| crystal | symmetry | case | functional | remark | result | measured |
|---|---|---|---|---|---|---|
| SbB$_2$NAs$_2$ | #44 | - | r2SCAN meta-GGA | - | density of states within about 0.2 eV of the Fermi level 0.230 states/eV per atom | - |
| RuCo$_4$Ga$_3$ | #123 | - | DFT-LDA | - | density of states within about 0.2 eV of the Fermi level 0.869 states/eV per atom; spin polarisation near the Fermi level 0.84 %; largest spin moment on one atom 0.328 μB | - |
| trigonal iron thiogallate | - | AFM, alternating (10$\bar{1}$0) planes | rev-vdW-DF2 | - | density 3.870 g/cm³; mean distance to the nearest neighbour 2.293 Å | - |
| SrMg$_4$Ge$_3$ | #123 | - | SevenNet-0 (machine-learned potential) | - | volume 23.0 Å³ per atom | - |
| SrMgPt$_4$Sn$_2$ | #166 | - | rSCAN | doubtful: it includes the strain energy of another functional's geometry | formation energy -0.73 eV per atom | - |
| C$_{22}$H$_8$NiO$_6$S$_{12}$ | #14 | at p = 1.5 GPa | MGGAC | doubtful | mean electron effective mass 1.79 electron masses | - |
| C$_2$H$_4$Sb$_4$ | #9 | at p = 4.5 GPa | HLE17 | doubtful: the gap is so narrow that the bands may be crossed or inverted | calculated band gap 0.11 eV | - |
| CdAsP | C2 | - | PET-MAD-S 1.6 (machine-learned potential) | doubtful: it relaxed to a cell whose proportions differ from the given one's by over 8% | shear modulus (Hill average) 11.95 GPa; Young's modulus (Hill average) 32.21 GPa; Poisson's ratio (Hill average) 0.348; longitudinal speed of sound in a polycrystal 3.035 km/s; transverse speed of sound in a polycrystal 1.467 km/s; elastic Debye temperature 175.8 K | - |
| LuSe$_5$ | #63 | at p = 1.5 GPa | rev-vdW-DF2 | - | density of states within about 0.4 eV of the Fermi level 0.477 states/eV per atom | - |
| RbPbIBr$_2$ | #36 | - | AM05 | - | formation energy -1.38 eV per atom | - |
| Mg4RhNi2Ag | R-3m | - | GGA-PBEsol | - | volume 14.9 Å³ per atom | - |
| SPF3 | Pnma | - | SevenNet-0+D3(BJ) (machine-learned potential) | doubtful: it relaxed to a cell whose proportions differ from the given one's by over 8%; without LO-TO splitting | highest zone-center phonon frequency 777 cm⁻¹ | - |
| Ti$_2$N$_2$Se | #164 | - | HSE06 hybrid DFT | - | elastic constant C33 284.8 GPa; elastic constant C44 98.31 GPa; Poisson's ratio (Hill average) 0.288; longitudinal speed of sound in a polycrystal 7.330 km/s; transverse speed of sound in a polycrystal 3.998 km/s; elastic Debye temperature 569.9 K | - |
| Y$_3$TaO$_7$ | #63 | - | HSE06 hybrid DFT | - | calculated smallest direct gap 5.261 eV | - |
| Li$_2$HgSiSe$_3$Te | #8 | - | rMS-RPBEl | - | hole mass (harmonic mean over directions) 0.895 m_e | - |
| CrCo$_2$CuN | #123 | - | r2SCAN meta-GGA | - | density of states within about 0.2 eV of the Fermi level 0.651 states/eV per atom; spin polarisation near the Fermi level -21.12 %; largest spin moment on one atom 2.596 μB | - |
| SrPdSe | #109 | - | r2SCAN meta-GGA | - | calculated smallest direct gap 0.402 eV | - |
| VPtS2Se2 | Pm | - | rev-vdW-DF2 | - | net magnetic moment 0.17 μB per atom | - |
| Y7Ni2TeSe | Imm2 | -1% uniaxial strain along [001] | HSE06 hybrid DFT | - | calculated band gap 0.00 eV | - |
| CdGe$_2$ | #166 | - | PET-OMat-S (machine-learned potential) | - | lowest optical phonon at the zone centre (negative if imaginary) 45.44 cm⁻¹ | - |
| TiP2O6F2 | P-3 | - | HSE06+D3(BJ) | - | calculated smallest direct gap 4.947 eV | - |
| CaYPd$_4$Si$_2$P$_2$ | #99 | - | GGA-PBEsol | - | density of states within about 0.2 eV of the Fermi level 0.403 states/eV per atom | - |
| AgSn | #65 | - | DFT-LDA | doubtful | density of states within about 0.2 eV of the Fermi level 0.414 states/eV per atom | - |
| ScPb$_2$TaO$_6$ | #14 | at p = 6 GPa | GGA-PBEsol | - | volume 12.7 Å³ per atom | - |
| CoIn$_2$ | #70 | - | HSE06 hybrid DFT | - | density of states within about 0.4 eV of the Fermi level 0.448 states/eV per atom | - |
| BaCaAl$_4$Se$_4$Te$_4$ | #21 | - | PET-OMAD-S (machine-learned potential) | - | volume 29.6 Å³ per atom | - |
| Hf$_3$RhMn$_2$Al$_3$ | #189 | - | r2SCAN meta-GGA | - | formation energy -0.49 eV per atom | - |
| B2S2O9 | C2 | at 1.5 GPa | HSE06+D3 | - | volume 10.3 Å³ per atom | - |
| Ti$_2$CrN$_3$ | #139 | under biaxial strain of -2.25% in the (001) plane | OFR2 | - | net magnetic moment 0.31 μB per atom | - |
| ZnInPO | #26 | ε_[100] = -1.5%, uniaxial | r2SCAN meta-GGA | - | longest distance from P to its first shell of neighbours 2.516 Å; mean transverse strain 0.635 % | - |
| Pt2PdCo3 | P3m1 | - | SevenNet-l3i5 (machine-learned potential) | without LO-TO splitting | highest zone-center phonon frequency 310 cm⁻¹ | - |
| Ti$_3$Cu$_4$ | #139 | - | GGA-PBEsol | - | volume 13.4 Å³ per atom | volume 13.86 Å³/atom (diffraction) |